Computed values

| Formula | Space group | Case | Theory | Remark | Result | expt. |
|---|---|---|---|---|---|---|
| ordered NaBa₀.₅Sr₀.₅As | P4̄m2, tetragonal | - | r2SCAN+D3(BJ) | - | theoretical bandgap 1.32 eV | - |
| MoNiAl₂ | Fm3̄m, cubic | +3% (001) biaxial strain | PBEsol | - | (ρλ)_ab 7.039 10⁻¹⁶ Ω m²; out-of-plane (c-axis) ρλ product 7.844 10⁻¹⁶ Ω m²; mean biaxial stress (tension positive) 6.127 GPa | - |
| wurtzite GaP | P63mc | +0.75% biaxial strain in the (10-10) plane | r2SCAN | - | length of lattice vector c 6.384 Å; density 4.082 g/cc; average distance from each atom to its closest neighbor 2.361 Å; shortest bond length from Ga to its first coordination sphere 2.361 Å; longest center-to-vertex distance in the Ga coordination polyhedron 2.382 Å; strain perpendicular to the (101̄0) plane -0.376 % | GaP (P63mc): a = 3.842, c = 6.335 Å (nanostructure, synchrotron X-ray diffraction); unstrained GaP (cubic -43m, F-43m): density 4130 kg/m³ |
| Au₃PS₄ | Pmn2₁, orthorhombic | - | r2SCAN | doubtful: it relaxed to a cell whose proportions differ from the given one's by over 8%; without LO-TO splitting | top zone-centre optical mode 544 cm-1 | - |
| Sc₂TiGaC | P4/mmm, tetragonal | - | HSE06 | - | volume 16.4 Å3/atom | - |
| germanium(II) selenide (GeSe) | P4/nmm, tetragonal | lattice parameters set to GeS values | rVV10 | - | highest Γ-point phonon frequency of the simulation cell 114.7 cm-1 | - |
| La₂Pd₂PSbO₂ | P4mm, tetragonal | - | optPBE-vdW | - | volume 19.6 Å3/atom | - |
| potassium aurate(III) (KAuO₂) | Cmcm, orthorhombic | -0.75% (001) biaxial strain | DSH | - | theoretical direct gap Eg,dir 5.732 eV | - |
| hafnium(IV) silicate (HfSiO₄) | P4̄2₁m, tetragonal | - | r2SCAN | doubtful: two programs disagree under PBEsol | directionally averaged lattice thermal conductivity κL at 300 K 5.866 W/m·K; phonon thermal conductivity κph in the plane normal to c at 300 K 5.968 W/m·K; κph ∥ c at 300 K 5.661 W/m·K; Tr(κL)/3 at 300 K with zero isotopic mass variance 5.880 W/m·K | HfSiO4 (I41/amd): thermal conductivity 11 W/(m K) (polycrystal, 295 K), thermal conductivity 13.3 W/(m K) (polycrystal, 97.6% dense, 303 K, laser flash and hot disk) |
| BeCd₄Se₃Te₂ | Imm2, orthorhombic | - | HSE06 | - | theoretical bandgap 1.39 eV | - |
| ordered Cd₀.₂Zn₀.₈S | R3m, rhombohedral | - | Stillinger-Weber (force field) | - | bulk modulus B 79 GPa | - |
| Pb2PtS6 | C2/m | - | r2SCAN+rVV10 | - | formation energy per atom -0.31 eV atom⁻¹ | - |
| ordered Hg₀.₅Zn₀.₅SnTe₂ | C2/m, monoclinic | - | r2SCAN | - | volume 28.7 Å3/atom | - |
| YNiB₂ | Amm2, orthorhombic | - | LDA | doubtful: it includes the strain energy of another functional's geometry | formation energy per atom -0.33 eV atom⁻¹ | - |
| Zr2NiP | Amm2 | - | r2SCAN | - | lattice parameter along the a axis 3.667 Å; b-axis lattice constant 3.673 Å; length of lattice vector c 9.914 Å; density 6.768 g/cc; average distance from each atom to its closest neighbor 2.502 Å | - |
| trigonal silver(I) dicyanamide | P3₁21, trigonal | under +4.5% shear between [0001] and [112̄0] | PBEsol | doubtful: the cell isn't fully relaxed; without LO-TO splitting | top zone-centre optical mode 2375 cm-1 | - |
| NaMgHgSb | F4̄3m, cubic | - | PBEsol+D3 | - | volume 22.8 Å3/atom | - |
| dimagnesium silicate (Mg₂SiO₄) | Cmc2₁, orthorhombic | -1.2% (001) biaxial strain | r2SCAN+D3(BJ) | - | theoretical direct gap Eg,dir 5.891 eV | unstrained Mg2SiO4 (forsterite, Pnma): optical gap 7.5 eV (single crystal, onset of absorption, possibly excitonic, band gap may be higher, optical transmission) |
| ordered CdSn₀.₅Si₀.₅P₂ | I4̄2m, tetragonal | - | MACE-MPA-0 (machine-learned potential) | - | C44 36.01 GPa; Hill-averaged Poisson ratio 0.330; longitudinal wave speed cL in a polycrystal 4.927 km s⁻¹; polycrystalline transverse sound velocity 2.483 km s⁻¹; ΘD (elastic) 287.0 K | - |
| Li₂CdSiSe₄ | I4̄, tetragonal | uniaxially strained by -0.8% along [100] | HSE06 | - | volume 24.3 Å3/atom | - |
| Ca2InGaP2 | P4mm | at 3 GPa | HISS | - | lowest optical phonon frequency at Γ (imaginary shown as negative) 62.37 cm-1 | - |
| Ti3Mo2Ni | P4/mmm | - | LDA | - | theoretical bandgap 0.00 eV | - |
| La2Al2Se | R-3m | - | PBEsol | - | density of states within about 0.2 eV of the Fermi energy 0.405 states/eV per atom; GH 45.44 GPa; VRH-averaged elastic modulus E 111.8 GPa; C11 143.0 GPa; C12 39.86 GPa; C13 46.29 GPa | - |
| ScInZn₂Rh₂O₈ | C2/m, monoclinic | - | AM05 | - | me* 0.55 m_0 | - |
| ordered Na₁.₇₅Li₀.₂₅S | Pm, monoclinic | - | r2SCAN+D3(BJ)-ATM | - | volume 19.7 Å3/atom | - |
| ordered Mg₀.₂₅Cd₀.₇₅Te₀.₂₅S₀.₅Se₀.₂₅ | Pm, monoclinic | - | PET-MAD-S 1.6 (machine-learned potential) | - | formation energy per atom -0.91 eV atom⁻¹ | - |
| ScGa₂AlSb₄ | C2/m, monoclinic | - | MACE-MPA-0 (machine-learned potential) | - | lowest optical phonon frequency at Γ (imaginary shown as negative) 27.66 cm-1 | - |
| YScAu₂Ga₂ | P3̄m1, trigonal | - | MGGAC | - | theoretical bandgap 0.00 eV | - |
| Mg₂ZnTe₃ | P3̄m1, trigonal | - | PBEsol | - | density of states within about 0.2 eV of the Fermi energy 0.249 states/eV per atom | - |
| caesium zirconium chloride (Cs₂ZrCl₆) | P3̄m1, trigonal | uniaxially strained by +1% along [11̄00] | vdW-DF-cx | - | elastic strain energy 0.157 meV atom⁻¹; uniaxial stress (tension positive) 0.275 GPa | - |
| ordered AlTe₀.₂₅Se₀.₇₅At | P1, triclinic | - | HSE06+D3(BJ) | doubtful | reciprocal of the direction-averaged inverse hole effective mass 0.508 m_0 | - |
| WZnAl₂ | I4̄m2, tetragonal | - | PBEsol | - | volume 14.4 Å3/atom | - |